First-principles data

MgZnO2 (Cm) by HSE06@PBE -> calculated band gap 3.71 eV [expt.: MgZnO2 (alloy, P63mc): band gap = 4.5 eV (film)]
LiPd2Sb (Fm-3m) by DFT-PBE -> calculated band gap 0.00 eV
Hf2TiNbN4 (Cmmm) by DFT (LDA) -> calculated band gap 0.00 eV
LaYO3 (P-3m1), +1.6% biaxial strain in the (0001) plane, other dimensions held by HSE06@PBE -> calculated band gap 5.66 eV
ordered Si$_{0.5}$Sn$_{0.5}$ (Pmma), under biaxial strain of -0.8% in the (001) plane by PBE0 -> calculated band gap 0.00 eV
GaAl3As4 (Cm), +3% shear strain between [001] and [010] by GLLB-SC -> calculated band gap 1.71 eV [expt.: unstrained Ga0.25Al0.75As (alloy, F-43m): band gap = 2.0 eV (300 K, indirect, Schottky barrier photoresponse)]
tungsten platinum silicide (WPtSi) (Cmcm) by DFT-r2SCAN -> calculated band gap 0.00 eV
Ru-Cu-Al compound RuCuAl$_4$ (Cmmm), under biaxial strain of +1% in the (100) plane by DFT (LDA) -> calculated band gap 0.00 eV